Computed values

Formula; Space group; System; Functional; Volume [Å³/atom]; experimental value
monoclinic Ti6C5Se; C2/m; -; r²SCAN; 11.3; -
Mn4FeRu3Ni4Sn4; P-43m; -; r²SCAN; 14.3; -
orthorhombic hafnium trisulfide (HfS3); Cmcm; +1% biaxial strain in the (010) plane; rev-vdW-DF2; 20.9; -
tetragonal SrHfO3; I4/mcm; -0.75% uniaxial strain along [110]; GGA-PBEsol; 13.4; -
orthorhombic CeGa; Cmcm; -; PET-OMat-S (machine-learned potential); 25.6; -
triclinic C4H5BrN2O; P-1; at 3 GPa; r2SCAN+D3(BJ); 9.3; C4H5BrN2O (P-1) at ambient pressure: volume 11.53 Å³/atom (293 K, diffraction)
stannite-type Cu2MnGeSe4; -; -; HSE06; 22.8; -
tetragonal Co3RuNi4; P4/mmm; -; MACE-MPA-0 (machine-learned potential); 11.4; -
tetragonal mercurous iodide (HgI); I4/mmm; at 0.5 GPa; BEEF-vdW; 39.6; HgI (I4/mmm) at ambient pressure: volume 35.39 Å³/atom (diffraction)
rhombohedral La2PbI2; R-3m; -; PET-OMat-S+D3(BJ) (machine-learned potential); 39.4; -
trigonal SnTiPtSe6; P312; -; r2SCAN+D3(BJ); 24.0; -
trigonal ZrSe2O6; P-3m1; -; r2SCAN+D3(BJ); 15.7; -
orthorhombic In5NSb4; Cmmm; -; r²SCAN; 26.2; -
rhombohedral Nb7Ni; R-3m; -1% uniaxial strain along [11-20]; PET-OMat-S (machine-learned potential); 17.4; -
monoclinic C10H8Br2Fe; P2_1; -; r2SCAN+D3(BJ); 11.4; volume 11.53 Å³/atom (100 K, diffraction)
orthorhombic NaIn2I3; Immm; -; HSE06; 40.6; -